Task: estimate the GGA-PBEsol result for SrPdCdGa<sub>2</sub> (P4/nmm).
Answer: theoretical band gap 0.00 eV

Task: estimate the r2SCAN0 result for a Va<sub>O</sub><sup>0</sup> center in niobium oxide diiodide (NbOI<sub>2</sub>) (P1) (32-atom simulation cell).
Answer: theoretical gap between filled and empty levels 1.081 eV and largest spin moment on one atom 0.002 μB

Q: What does r2SCAN+rVV10 give for a sheet of PbZnO2 (P4mm) (2 layers)?
A: The theoretical smallest direct gap is 2.425 eV.

Task: estimate the GGA-PBE result for the (11-20) face of WC-type niobium nitride (film 5.9 angstroms in thickness).
Answer: density of states within about 0.2 eV of the Fermi level 0.611 states/eV per atom

Task: estimate the GGA-PBEsol result for CuGaO2 (Pna21).
Answer: volume 11.7 Å³/atom
Experiment gives it a volume of 11.90 Å³/atom (293 K, diffraction).

Task: estimate the GGA-PBEsol result for Hf2ZrTiN4 (C2/m) (remark: without LO-TO splitting).
Answer: top optical phonon 568 cm-1

Task: estimate the r²SCAN result for a Mn<sub>Nb</sub> center in NbNiSi (F-43m) (on 1 of 8 sublattice sites) (remark: doubtful).
Answer: density of states within about 0.4 eV of the Fermi level 0.579 states/eV per atom and spin polarisation near the Fermi level 8.95 %

Q: What does GGA-PBEsol give for LiFe6Ge4 (R-3m)?
A: The volume is 12.4 Å³/atom.
When LiFe6Ge4 (R-3m) is measured, the volume is 13.13 Å³/atom (diffraction).

Q: What does r²SCAN give for the (101) face of WPt (P4/mmm) (film 11.4 angstroms in thickness) (remark: doubtful: it includes the strain energy of another functional's geometry)?
A: The surface energy is 2.44 J/m2.

Task: estimate the PW91 result for NiPtAg<sub>6</sub>Cu<sub>8</sub> (Pm) (remark: doubtful: it includes the strain energy of another functional's geometry).
Answer: energy of mixing from PtAg3Cu4 and NiAg3Cu4 in the R3m structure -7.812 meV/atom

Task: estimate the HSE result for GeO2 (P6322).
Answer: theoretical band gap 4.98 eV
Measurements on GeO2 (amorphous) find an optical gap of 5.63 eV.

Task: estimate the GGA-PBEsol result for AuCu3-type NdPt<sub>3</sub>.
Answer: lattice constant a 4.104 Å, density 17.52 g/cm³, mean distance to the nearest neighbour 2.902 Å and shortest distance between two atoms 2.902 Å
Experiment gives it a = 4.059 Å (ordered Cu3Au type).

Task: estimate the MEAM (force field) result for the (001) face of MnFe<sub>2</sub>Co<sub>2</sub> (Immm) (film 18.4 angstroms in thickness).
Answer: surface energy 2.23 J/m2

Q: What does LAK give for a N<sub>O</sub> center in scheelite-type strontium tungstate (12.5% N doping)?
A: The net spin moment of the cell is 1 μB and the largest spin moment on one atom is 0.551 μB.

Q: What does GGA-PBEsol give for an In<sub>Y</sub><sup>0</sup> center in YScInN<sub>3</sub> (P3m1) (24-atom simulation cell)?
A: The mean outward shift of the defect site's first shell of neighbours is 0.004 Å and the largest shift of a host atom is 0.039 Å.

Q: What does DFT-LDA give for ordered HgSe<sub>0.25</sub>Te<sub>0.75</sub> (Pmm2)?
A: The volume is 32.4 Å³/atom.

Q: What does r²SCAN give for a Va<sub>Mg</sub><sup>0</sup> center in gamma-magnesium orthosilicate (28-atom simulation cell)?
A: The theoretical widest gap near the Fermi level is 5.311 eV and the theoretical gap between filled and empty levels is 0.000 eV.
When undoped Mg2SiO4 (forsterite, Pnma) is measured, the band gap is 8.8 eV.

Task: estimate the GGA-PBE result for Sr<sub>3</sub>In (Fm-3m).
Answer: lattice constant a 8.663 Å, density 3.859 g/cm³, mean distance to the nearest neighbour 3.751 Å and mean distance from Sr to its 8 nearest neighbours 3.751 Å

Task: estimate the PW91 result for the (100) surface of AgCu2Sn (Pmmn) (6.6 Å film).
Answer: work function 4.44 eV

Task: estimate the r²SCAN result for a Va<sub>Si</sub><sup>0</sup> center (10-fold site) in RuPdSi<sub>4</sub> (R-3m) (24-atom simulation cell).
Answer: mean outward shift of the defect site's first shell of neighbours 0.003 Å and largest shift of a host atom 0.228 Å

Q: What does HSE03 give for N substituting for C (site 2 of 2) in 4H-SiC (P63mc) (6.25% N)?
A: The theoretical widest gap near the Fermi level is 2.051 eV and the theoretical gap between filled and empty levels is 0.000 eV.
Experimentally, undoped SiC (4H, P63mc) has a band gap of 3.2 eV (indirect).

Task: estimate the HSE06@PBE result for a sheet of orthorhombic GeS (Pnma) (2 layers).
Answer: ionization energy 5.27 eV
Experimentally, GeS (orthorhombic (GeS-type, Pnma)) has an ionisation energy of 5.7 eV (photoemission).

Q: What does GGA-PBEsol give for a Si<sub>Al</sub> center (site 1 of 3) in ordered In<sub>0.5</sub>Al<sub>1.5</sub>O<sub>3</sub> (R3) (on 1 of 12 sublattice sites)?
A: The substitution energy is 2.87 eV.

Q: What does revTPSS give for Ti<sub>2</sub>HfVO<sub>8</sub> (Pm) (remark: doubtful: it includes the strain energy of another functional's geometry)?
A: The energy of formation is -2.84 eV/atom.